Calculated properties

GGA-PBEsol predicts that MnMo5 (space group Cmmm) (remark: not the ground state) has a magnetic moment of 0.18 μ_B/atom.
GGA-PBEsol predicts that monoclinic In3Ga4SbAs6 (space group No. 8) (biaxial ε_∥ = -1%, (001) plane) has an E_strain of 2.228 meV/atom and an avg. in-plane stress (+ = tension) of -1.284 GPa.
mBEEF gives tetragonal PtNi3Ge2 (space group No. 99) a DOS within ~0.2 eV of E_F of 0.226 states/eV per atom.
HSE predicts that rhombohedral CaPd4In2Sn (space group No. 166) has a ΔE_f of -0.75 eV per atom.
As measured, Sb2Te3 (R-3m) has a highest zone-centre phonon of 166.4 cm⁻¹ (Raman). MACE-MPA-0 (machine-learned potential) predicts that rhombohedral Sb2Te3 (space group No. 167) (remark: without LO-TO splitting) has a highest optical phonon frequency at Γ of 139 cm⁻¹.
PET-OMAD-S (machine-learned potential) predicts that rhombohedral In2Ga5 (space group No. 166) has a ΔE_f of 0.06 eV per atom.
PBEsol+SOC predicts that tetragonal FeCoAl2 (space group No. 123) (remark: doubtful) has a magnetic moment of 0.15 μ_B/atom.
Measurements on CdS (P63mc) find a band gap of 2.4 eV (greenockite). GW (G0W0 from PBE) predicts that greenockite (CdS) (from an initial WZ structure) has a calculated E_g of 1.96 eV.
HSE06+D3 gives monoclinic GeI4 (space group No. 15) a calculated direct gap E_g,dir of 3.019 eV.
r²SCAN predicts that orthorhombic TaZr2C (space group No. 65) has a ΔE_f of -0.36 eV per atom.
PET-OMat-S (machine-learned potential) predicts that tetragonal Ti2Ni4SnGa (space group No. 123) (remark: without LO-TO splitting) has a highest optical phonon frequency at Γ of 254 cm⁻¹.
As measured, TiO (Fm-3m) has a formation enthalpy of -519.7 kJ/mol (cubic, 298 K). HSE gives B1 TiO (remark: doubtful: it includes the strain energy of another functional's geometry) a ΔE_f of -2.32 eV per atom.